Computed values

formula	space group	case	lab value	theory	mean atomic volume [Å^3/atom]
HfGeO4	Pmmn	-	HfGeO4 (I41/a): volume 10.34 Å³/atom (diffraction)	PET-OMat-S (machine-learned potential)	10.9
Ce2GeCl2	P-3m1	at 8 GPa	-	r2SCAN+D3(BJ)	23.7
W4NiRhAl6	P-3m1	-	-	PET-OMat-S (machine-learned potential)	14.3
BiSbSe3	C2/m, No. 12	-	-	SG4	26.3
Pb2ZnO3	P-3m1, No. 164	-	-	sX-LDA	14.1
K2SiAsP	Ima2, No. 46	-	-	r2SCAN meta-GGA	28.4
BaZn2Si	P63/mmc, No. 194	-	-	GGA-PBEsol	22.6
Mg3LuSc2N3O3	C2/m, No. 12	-	-	SevenNet-0 (machine-learned potential)	11.3